{"compound": "potassium chromite", "space_group": "P63/mmc", "method": "HSE", "theoretical band gap [eV]": 4.9}
{"compound": "In7Te10", "space_group": "R32", "method": "HSE", "theoretical band gap [eV]": 1.7}
{"compound": "BiScO4", "space_group": "P2/c", "method": "an optimally tuned hybrid with spin-orbit coupling", "theoretical band gap [eV]": 2.9}
{"compound": "Ca5ZnO6", "space_group": "C2/m", "method": "HSE", "theoretical band gap [eV]": 5.1}
{"compound": "Cs3TlBi2", "space_group": "Ibam", "method": "HSE06 with spin-orbit coupling", "theoretical band gap [eV]": 0.1}
{"compound": "Ag2HgSiSeS3", "space_group": "Cm", "method": "HSE", "theoretical band gap [eV]": 1.4}
{"compound": "Mg4Ti5SnO16", "space_group": "Cm", "method": "DD-r²SCANH with spin-orbit coupling", "theoretical band gap [eV]": 5.3}
{"compound": "SrCd2P2", "space_group": "P-3m1", "system": "start: r²SCAN", "measured": "band gap 1.29 eV (a direct gap, at 298 K, by photoluminescence, on a powder)", "method": "GW (G0W0 from r²SCAN)", "theoretical band gap [eV]": 1.5}
{"compound": "ordered SnSe0.0625S1.9375", "space_group": "R3m", "method": "r²SCANh", "theoretical band gap [eV]": 2.1}
{"compound": "CaCdO2", "space_group": "R-3m", "measured": "Cd0.5Ca0.5O (alloy, Fm-3m): optical gap 2.83 eV", "method": "r²SCAN+rVV10", "theoretical band gap [eV]": 2.5}
{"compound": "Na3SbTe3", "space_group": "P213", "method": "HSE", "theoretical band gap [eV]": 2.1}
{"compound": "Tl2Hg5Te8", "space_group": "I-4m2", "method": "HSE", "theoretical band gap [eV]": 0.3}